Computed values

1. alpha-PbO2-type germanium oxide: rigid-ion Morse (force field) volume 9.3 Å3/atom; vs experiment: GeO2 (P42/mnm): volume = 9.21 Å³/atom (diffraction)
2. gallium indium zirconium nitride (GaInZr2N4) (#65): PET-OMat-S (machine-learned potential) shear modulus (VRH average) 68.95 GPa, VRH-averaged elastic modulus E 183.2 GPa
3. TiTaRu2 intermetallic (#123): GGA-PBE directionally averaged resistivity–mean free path product 9.888 10⁻¹⁶ Ω m², (ρλ)_ab 10.90 10⁻¹⁶ Ω m², bulk resistivity × MFP, c direction 8.344 10⁻¹⁶ Ω m², ν_H 0.354, longitudinal sound speed in the polycrystalline material 5.311 km/s, transverse elastic wave velocity in the polycrystal 2.526 km/s
4. LuNbO4 (lutetium niobate) (#115), at 4 gigapascals: HSE06@PBE calculated direct band gap 4.392 eV
5. NaCl-type sodium bromide: GGA-PBEsol static relative permittivity 6.5; vs experiment: static permittivity = 6.28
6. ZrGeSiO6 (#3): GGA-PBE (remark: doubtful) harmonic mean of the directional hole effective masses 2.646 m0
7. barium cadmium phosphide (BaCd2P2) (#164), (0001) in-plane biaxial strain of +0.8%: LDA volume 24.2 Å3/atom
8. hafnium tin sulfide (HfSnS4) (#7): GGA-PBE ⟨d⟩ from the Sn site to its 7 NNs 2.708 Å